[r²SCAN] BaRuO4 (barium ruthenium oxide) (I-42m): formation energy from the elements = -1.8 eV atom⁻¹
[r²SCAN] ScAlCO (R-3m): formation energy from the elements = -1.8 eV atom⁻¹
[r²SCAN] Ti-Ga compound Ti2Ga (P63/mmc): formation energy from the elements = -0.5 eV atom⁻¹; vs experimental value: formation enthalpy = -117 kJ/mol (powder, 298 K, direct synthesis calorimetry)
[HSE] NaLi4CuN2 (sodium lithium copper nitride) (P6/mmm): formation energy from the elements = -0.2 eV atom⁻¹